Simulation summary

MgLaNO [Pca21] / MS-PBEl / calculated maximum gap around the Fermi energy: 1.773 eV / calculated E_LUMO − E_HOMO: 1.773 eV
F5GeSb [No. 1] / RS-DDH / calculated maximum gap around the Fermi energy: 6.871 eV / calculated E_LUMO − E_HOMO: 6.871 eV
Al4AsGa3P6 [No. 160], substitutional lead on the gallium site (PbGa) (next to 4 P), 1 in 9 / DFT-HSE06 / calculated maximum gap around the Fermi energy: 0.783 eV / calculated E_LUMO − E_HOMO: 0.058 eV / largest single-site spin moment (m_max): 0.119 Bohr magnetons
MgCdZnO3 (magnesium cadmium zinc oxide) [No. 12], neutral zinc-on-cadmium antisite defect (ZnCd), 36-atom cell / DFT-HSE06 / calculated maximum gap around the Fermi energy: 2.241 eV / calculated E_LUMO − E_HOMO: 2.241 eV
AgCdAlTe3 (silver cadmium aluminum telluride) [No. 8] / HSE06+SOC / calculated maximum gap around the Fermi energy: 1.207 eV / calculated E_LUMO − E_HOMO: 1.207 eV
defect stannite ZnGa2Se4 [I-42m] / PBE0-1/3 / calculated maximum gap around the Fermi energy: 3.296 eV / calculated E_LUMO − E_HOMO: 3.296 eV; vs expt.: band gap 2.44 eV (defective stannite, single crystal, 0 K, temperature-dependent optical absorption)
WAlO4 (tungsten aluminum oxide) [No. 12], substitutional scandium on the tungsten site (ScW), 1 in 6 / DFT-r2SCAN (remark: doubtful) / calculated maximum gap around the Fermi energy: 0.766 eV
Cu3VS3Se [R3m], As substituting for S, 1 in 12 / DFT (LDA) / calculated maximum gap around the Fermi energy: 0.749 eV / calculated E_LUMO − E_HOMO: 0.000 eV
SnSiGe2 [Pmm2] / DFT-HSE06 / calculated maximum gap around the Fermi energy: 0.333 eV / calculated E_LUMO − E_HOMO: 0.333 eV
ordered Cs0.5Rb0.5NaS [No. 99], substitutional cadmium on the sodium site (CdNa), 1 in 8 / DFT-HSE06 / calculated maximum gap around the Fermi energy: 2.643 eV / calculated E_LUMO − E_HOMO: 0.000 eV
Cs3KAu2P2 [Pm], neutral P vacancy (site 1 of 2), 32-atom cell / DFT-r2SCAN (remark: doubtful: the moment doesn't fit the electron count, so bands are partly filled on this k-mesh) / calculated maximum gap around the Fermi energy: 0.842 eV / calculated E_LUMO − E_HOMO: 0.000 eV
half-Heusler GePtTi [No. 216], substitutional tantalum on the titanium site (TaTi), 1 in 8 / DFT (LDA) / calculated maximum gap around the Fermi energy: 0.917 eV / calculated E_LUMO − E_HOMO: 0.000 eV
ordered TiCl1.5Br1.5 [No. 189] / r²SCAN50 (remark: doubtful) / calculated maximum gap around the Fermi energy: 3.735 eV
LiTlCl4 (lithium thallium chloride) [No. 12], neutral native lithium interstitial (Li_i), 36-atom cell / r²SCAN+D4 / calculated maximum gap around the Fermi energy: 1.760 eV / calculated E_LUMO − E_HOMO: 0.000 eV
CN4Si2 [No. 41] / M06-SX / calculated maximum gap around the Fermi energy: 6.335 eV / calculated E_LUMO − E_HOMO: 6.335 eV
C3N6Sc2 [No. 12] / M06-2X / calculated maximum gap around the Fermi energy: 5.269 eV / calculated E_LUMO − E_HOMO: 5.269 eV
beta-BiO4Ta, substitutional germanium on the bismuth site (GeBi) (site 2 of 2), 1 in 4 / DFT-HSE06 / calculated maximum gap around the Fermi energy: 1.980 eV / calculated E_LUMO − E_HOMO: 1.980 eV / net spin magnetisation per cell: 1 Bohr magnetons / largest single-site spin moment (m_max): 0.204 Bohr magnetons; vs expt.: undoped BiO4Ta (P-1): band gap 2.77 eV (powder, UV-visible diffuse reflectance)
Cu3FS3Te [No. 160] / DFT-HSE06 / calculated maximum gap around the Fermi energy: 1.253 eV / calculated E_LUMO − E_HOMO: 1.253 eV
Ga2S3 (gallium sulfide), substitutional cobalt on the gallium site (CoGa) (6-fold site) in a sheet, 1 in 16 / DFT-PBEsol / calculated maximum gap around the Fermi energy: 1.483 eV / calculated E_LUMO − E_HOMO: 1.483 eV
ordered Hf0.5Zr0.5S0.75Se1.25 [No. 1], neutral native zirconium interstitial (Zr_i), 48-atom cell / MS0 / calculated maximum gap around the Fermi energy: 0.276 eV / calculated E_LUMO − E_HOMO: 0.000 eV
Ga5Al3P5As3 [Pm] / DFT-HSE06 / calculated maximum gap around the Fermi energy: 1.148 eV / calculated E_LUMO − E_HOMO: 1.148 eV
ZrPd2O6 (zirconium palladium oxide) [No. 162] / r²SCAN+D3(BJ)-ATM / calculated maximum gap around the Fermi energy: 1.544 eV / calculated E_LUMO − E_HOMO: 1.544 eV
As3BrO6Pb2 [No. 11], substitutional sulfur on the bromine site (SBr), 1 in 4 / DFT-HSE06 / calculated maximum gap around the Fermi energy: 2.478 eV / calculated E_LUMO − E_HOMO: 1.651 eV / net spin magnetisation per cell: 1 Bohr magnetons / largest single-site spin moment (m_max): 0.814 Bohr magnetons
S3Se2TeZn6 [No. 8], neutral native tellurium interstitial (Te_i), 36-atom cell / r²SCAN0+SOC / calculated maximum gap around the Fermi energy: 2.769 eV / calculated E_LUMO − E_HOMO: 2.769 eV